Calculated properties

[HSE06@PBE] orthorhombic SnSe (Pnma), ultrathin sheet, 2 layers: calculated E_gap = 1.32 eV; vs experiment: SnSe (alpha phase monolayer, staggered black-phosphorus type, Pnma): band gap = 2.12 eV (monolayer, film, 4.2 K, scanning tunneling spectroscopy)
[SevenNet-0 (machine-learned potential)] FeNi3ZnAl3 (P4mm): C44 = 78.90 GPa, Poisson's ratio ν_H in the Hill approximation = 0.369, polycrystalline longitudinal sound velocity = 6.055 km s⁻¹, shear sound speed (polycrystalline) = 2.761 km s⁻¹, Debye characteristic temperature from elastic data = 405.2 K
[DFT (PBEsol)] (100) PdNiGe2 surface (Pmn21), 7.0 Å film: density of states within about 0.2 eV of the Fermi energy = 0.460 states/eV per atom
[r2SCAN meta-GGA] HfMoCN (P3m1), (11-20) surface, 7.4 Å film: specific surface energy = 2.75 J/m^2